Compound	Space group	Case	Method	Remark	Calculated bandgap energy [eV]	experimental value
PtCoZnGa	F-43m	-	hybrid DFT (HSE06)	not the ground state	0.00	-
potassium silver hydride KAgH2	C2/m	-	hybrid DFT (HSE06)	-	2.61	-
cubic antiperovskite Mg3NSb	-	under 15 GPa pressure	DFT (LDA)	-	0.86	Mg3NSb (Pm-3m): smallest direct gap = 1.3 eV (film, 295 K, optical absorption onset)
Y4P3Sb	Cmmm	-	PBEsol+SOC	-	0.00	-
intermetallic TiWAu	P-3m1	-	hybrid DFT (HSE06)	-	0.00	-
calcium tantalum nitride Ca2TaN3	C2/c	-	hybrid DFT (HSE06)	-	2.27	-
yttrium silver sulfide YAgS2	C2	-	PBE0	-	2.91	-
Ni2AuGa	P4/mmm	-	SCAN	-	0.00	-
CaLa2Ga3	P4/mmm	-1.2% uniaxial strain along [001]	hybrid DFT (HSE06)	-	0.00	-
Na4HCl2Br	P2/m	-	PBEsol0	-	5.54	-
wurtzite CdTe	P63mc	-	HLE17	-	1.38	CdTe (P63mc): band gap = 1.47 eV (film, UV-Vis absorption)
Hf2CdC	R3m	-	r2SCAN-L	-	0.00	-
CsIBr2	R-3m	-	HSEsol	-	2.90	-
AlB2-type TaB2	-	-	WC	-	0.00	band gap = 0 eV (metallic, no gap)
sodium gallium lead oxide NaGaPbO4	I-4	at the lattice parameters of NaGaGeO4	hybrid DFT (HSE06)	-	3.07	-
strontium calcium oxide SrCaO2	R-3m	-	DFT (PBEsol)	-	3.28	-